Calculated properties

According to MACE-MPA-0 (machine-learned potential), CaIn2GeO6 (space group R-3) has a lowest ω_opt(Γ) (< 0 if imaginary) of 114.4 cm-1.
At the LAK level, Hf₂B₃C (space group Imm2) (uniaxially strained by -3% along [010]) shows a density of states within about 0.2 eV of the Fermi energy of 0.272 states/eV per atom.
According to GGA-PBEsol, B20 MnSi (space group P2₁3) has a volume of 11 A^3/atom. Experimentally, it has a volume of 11.84 Å³/atom (diffraction).
According to HSE12s, Co2ZrSi2 (space group I4/mmm) (-1% uniaxial strain along [100]) has a theoretical band gap E_g of 0.0 eV.